We ran PBE on natrite (sodium carbonate) (+1.2% (001) biaxial strain) and found that its lattice constant a is 9.066 Å, its lattice constant b is 5.404 Å, its lattice constant c is 6.078 Å, its density is 2.420 g/cm³, its mean distance to the nearest neighbour is 1.694 Å and its shortest distance from Na to its first shell of neighbours is 2.344 Å. As measured, Na2CO3 (C2/m) has a = 8.905, b = 5.237, c = 6.045 Å (on the paper's own axes). As measured, unstrained Na2CO3 (monoclinic, C2/m) has a density of 2.532 g/cm³.